1. ZnWO4 (P2/c), -1% biaxial strain in the (100) plane: mBJ calculated smallest direct gap 4.020 eV
2. InVO4 (Cmmm): DFT (PBE) density 5.488 g/cm^3, average nearest-neighbor distance ⟨d_NN⟩ 1.922 Å, lattice constant a 6.645 Å, unit-cell parameter b 6.928 Å, unit cell dimension c 3.020 Å, ⟨d_NN⟩ (In site, 6-fold coordination) 2.157 Å [experiment: InVO4 (phase not stated): density = 4.61 g/cm³ (crystalline phase)]
3. rock salt CsF, under 3 GPa: WC m_e* 0.58 m0
4. VFeNi₆ (Fm3̄m): PET-OMat-S (machine-learned potential) G_H 95.51 GPa, aggregate Young's modulus Y (VRH) 246.4 GPa, elastic stiffness c11 275.8 GPa, elastic stiffness c12 155.5 GPa, elastic stiffness c44 130.2 GPa
5. Cd6S3Se2Te (P3m1): Stillinger-Weber (force field) elastic stiffness c44 30.16 GPa
6. W2Mo2SSe7 (P3m1), -2.4% biaxial strain in the (0001) plane, other dimensions held: optB88-vdW hole effective mass (harmonic mean over directions) 1.275 m0
7. Ba₂ZrSnO₆ (Fm3̄m), -0.75% [111] uniaxial strain: DFT (PBE) calculated band gap E_g 3.78 eV [experiment: unstrained BaZr0.5Sn0.5O3 (alloy, Pm-3m): band gap = 4.2 eV (UV-vis diffuse reflectance at room temperature)]
8. MgCu2-type ZrV₂, (001) plane strained biaxially by -1.2%: r2SCAN+rVV10 density of states within about 0.2 eV of the Fermi energy 1.992 states/eV per atom, strain-induced change in total energy 0.028 meV/atom, avg. in-plane stress (+ = tension) 0.046 GPa
9. alpha-ZrSi (Pnma), +3% biaxial strain in the (001) plane: DFT (r2SCAN) mean atomic volume 18.5 A^3/atom [experiment: unstrained ZrSi (Pnma): volume = 17.41 Å³/atom (diffraction)]
10. PCl3 (R-3), at 1 GPa: PET-OMAD-S+D3(BJ) (machine-learned potential) mean atomic volume 24.2 A^3/atom
11. Pt2CuHg (Fm-3m): DFT (LDA) (remark: doubtful: it includes the strain energy of another functional's geometry) ΔH_f 0.02 eV/atom
12. TiHfCN (P4/mmm): optB88-vdW lowest q = 0 optical phonon frequency ν_opt (minus sign if imaginary) 216.6 cm⁻¹
13. rhombohedral LaFeO3 (R-3c): DFT (r2SCAN) net magnetization 0.00 μB per atom [experiment: LaFeO3 (orthorhombic perovskite, Pnma): saturation moment per atom = 0.0088 μB (single crystal, in a saturating field, weak ferromagnetic moment of canted antiferromagnet, bulk)]
14. orthorhombic SrSnO₃ (Pnma): PBE+D3 mean atomic volume 13.8 A^3/atom [experiment: volume = 13.13 Å³/atom (diffraction)]
15. Ti2TaNbW4 (P2/m), +1.5% uniaxial strain along [100]: rev-vdW-DF2 calculated band gap E_g 0.00 eV
16. CsCl-type MgPd: DFT (PBE) ΔH_f -0.73 eV/atom
17. YScGa₂N₄ (Cm), under 9 GPa: DFT (PBE) (remark: doubtful) m_e* 0.40 m0
18. B2 CuZr: DFT (PBE) (remark: doubtful) net magnetization 0.00 μB per atom
19. LiCuBr₂ (P4/mmm): DFT (PBE) mean atomic volume 20.2 A^3/atom
20. Cd3Hg3SSe5 (P3m1): WC ΔH_f -0.41 eV/atom
21. ZrSiC₂ (R3m): DFT (PBEsol) (remark: doubtful) static ε_r 20.8
22. TaHfC₂ (P6̄m2): DFT (PBE) (remark: doubtful: it includes the strain energy of another functional's geometry) ΔH_f -0.24 eV/atom
23. Mo2SeTe3 (P3m1), -1.6% uniaxial strain along [0001]: GW (G₀W₀@PBEsol) calculated smallest direct gap 1.094 eV
24. InAl2P2As (I-4m2): DFT (r2SCAN) mean atomic volume 23.0 A^3/atom
25. PbBrI, sheet: DFT (PBEsol) lattice constant a 4.452 Å, average nearest-neighbor distance ⟨d_NN⟩ 3.089 Å, thickness excluding van der Waals radii 3.522 Å
26. ZrMnCu2 (P4mm): DFT (PBEsol) mean atomic volume 14.5 A^3/atom
27. Ba₂BiTaO₆ (P4/mmm): DFT (PBE) mean atomic volume 16.3 A^3/atom
28. zinc blende CdS: WC calculated band gap E_g 0.97 eV [experiment: band gap = 2.4 eV (zincblende, 300 K, direct)]
29. In2PAs (P3m1): DFT (LDA) (remark: doubtful: it includes the strain energy of another functional's geometry) ΔH_f -0.20 eV/atom
30. NaLiSe₂ (P6̄m2): DFT (r2SCAN) density 3.455 g/cm^3, average nearest-neighbor distance ⟨d_NN⟩ 2.663 Å, lattice constant a 4.442 Å, unit cell dimension c 21.14 Å
31. WSeTe, sheet, ε_biax = +4.5% in plane: DFT (PBE) strain-induced change in total energy 47.70 meV/atom, mean in-plane 2D stress (positive = tensile) 4.573 N/m
32. WSSe (P3̄m1), (0001) plane strained biaxially by +3%: PBE+D3(BJ) calculated band gap E_g 0.64 eV [experiment: WSSe (P3m1): optical gap = 1.89 eV (film, 1 layer, 4 K, reflectance contrast and photoluminescence)]